Within HSE06 hybrid DFT, the (110) surface of tetragonal CrTaC2 (P4/mmm, no. 123) (4.3 Å film) (remark: doubtful) is found to have a work function φ of 3.6 eV.
Measurements on TaN (P-62m) find a = 5.185, c = 2.908 Å (ε, hexagonal, powder, Debye-Scherrer X-ray diffraction). hexagonal TaN (tantalum mononitride) (P-62m, no. 189) was studied in r2SCAN meta-GGA, where its a equals 5.210 Å and its cell parameter along the c axis equals 2.913 Å.
Neutral C on the Ga site (next to 6 Ga and 6 Mo) in trigonal VMo3Ga2C2 (P3m1, no. 156) (32-atom cell, from the pure elements) was studied in OFR2 (remark: doubtful: it includes the strain energy of another functional's geometry), where its E_form equals 3.1 eV.
A neutral Ni vacancy defect (site 3 of 3) in tetragonal ZrNi5Al4 (P4/mmm, no. 123) (40-atom cell) was studied in r2SCAN meta-GGA, where its density of states N(E) averaged over approximately EF ± 0.4 eV equals 0.552 states/eV per atom.
The (010) surface of Cd5Se3Te2 (R3m) (8.8 Å film) was studied in GGA-PBEsol, where its surface energy γ equals 0.3 J/m2.
Within GGA-PBEsol, the (001) surface of orthorhombic K2MgH3F (Immm, no. 71) (13.3 Å film) is found to have a computed band gap of 3.1 eV.
orthorhombic ordered Ta5Ge2.5Si0.5 (F222, no. 22) was studied in HSE06 hybrid DFT, where its density of states N(E) averaged over approximately EF ± 0.4 eV equals 0.304 states/eV per atom.
Within GGA-PBEsol, the (11-20) surface of rhombohedral Ba2Pd6GeAs (R-3m, no. 166) (6.7 Å film) is found to have a density of states N(E) averaged over approximately EF ± 0.2 eV of 0.487 states/eV per atom.
The (010) surface of orthorhombic TaNb2Mo3 (Cmm2, no. 35) (11.4 Å film) was studied in HISS, where its work function φ equals 4.8 eV.
The (110) surface of ZrNi2Sn (Fm-3m) (6.6 Å film) was studied in HSE06 hybrid DFT (remark: doubtful: it includes the strain energy of another functional's geometry), where its surface energy γ equals 1.7 J/m2.
CaBi2O6 (P-31m) was studied in GW (G0W0 from r2SCAN), where its computed largest gap near EF equals 2.707 eV and its computed HOMO-LUMO energy gap ΔEHL equals 2.707 eV.
Within GGA-PBEsol, the (001) surface of tetragonal Co2Cu2Al (I4/mmm, no. 139) (21.3 Å film) is found to have a surface energy γ of 1.9 J/m2.
monoclinic Ca2V3O8 (C2/m, no. 12) was studied in GGA-PBEsol, where its density of states N(E) averaged over approximately EF ± 0.4 eV equals 0.395 states/eV per atom, its spin polarization around the Fermi energy equals 48.02 % and its largest on-site spin moment equals 0.674 Bohr magnetons.
The (010) surface of monoclinic ordered Ga0.2Al0.8As0.4Sb0.6 (Cm, no. 8) (8.4 Å film) was studied in HISS+SOC, where its E_vac − E_VBM equals 5.6 eV.
The (0001) surface of La2O3-type uranium sesquinitride (11.3 Å film) was studied in MS1, where its magnetic moment equals 0.6 Bohr magnetons per atom.
Pb incorporated on the Ta sublattice in trigonal TaSi2 (tantalum disilicide) (P3_212, no. 153) (1 in 9) was studied in HSE06 hybrid DFT, where its density of states N(E) averaged over approximately EF ± 0.4 eV equals 0.249 states/eV per atom.
YAgS2 (C2) was studied in PET-OMAD-S+D3(BJ) (machine-learned potential), where its arithmetic mean of the Voigt and Reuss shear moduli equals 35.07 GPa, its Young's modulus (Voigt–Reuss–Hill average) equals 91.85 GPa, its Hill-averaged Poisson ratio equals 0.310, its polycrystalline longitudinal elastic wave velocity vl equals 4.890 km s⁻¹, its transverse sound velocity vt of the polycrystalline aggregate equals 2.568 km s⁻¹ and its Debye temperature ΘD from the average sound velocity equals 313.1 K.
Within GGA-PBEsol, trigonal Nb6InS8 (P3, no. 143) is found to have a bulk modulus K of 110 GPa.
trigonal Fr2ThI6 (P-3m1, no. 164) was studied in MS2 (remark: doubtful), where its directional harmonic mean hole mass ⟨1/mh*⟩⁻¹ equals 1.306 mₑ.
Within HSE12s, the (001) surface of monoclinic Pd2AsTe (P2_1/c, no. 14) (8.6 Å film) is found to have a computed band gap of 0.0 eV.
NaBiF6 (R-3) was studied in HSE06 hybrid DFT (remark: doubtful), where its computed largest gap near EF equals 5.370 eV.
Neutral Fe on the Se site in rhombohedral Rb2FeSe2O6 (R-3m, no. 166) (44-atom cell) was studied in vdW-DF-cx (remark: doubtful: the moment doesn't fit the electron count, so bands are partly filled on this k-mesh), where its computed largest gap near EF equals 0.461 eV and its computed HOMO-LUMO energy gap ΔEHL equals 0.000 eV.
Experiment gives undoped GaTaO4 (P2/c) a band gap of 4.61 eV (powder, diffuse reflectance). Within TASK, a neutral O interstitial in GaTaO4 (Pnc2) (24-atom cell) is found to have a computed largest gap near EF of 4.658 eV and a computed HOMO-LUMO energy gap ΔEHL of 4.658 eV.
Within GGA-PBEsol, the (110) surface of tetragonal Mn2NiAl3 (P4/mmm, no. 123) (7.8 Å film) is found to have a surface energy γ of 2.1 J/m2.